## RuO<sub>2</sub> [Pa-3]
DFT (PBE) results
net spin moment: 0.00 Bohr magnetons per atom

## CsYTe<sub>3</sub>O<sub>8</sub> [R-3]
hybrid DFT (HSE06) results
mean atomic volume: 17.4 Å3/atom
experiment: volume 17.48 Å³/atom (298 K, diffraction)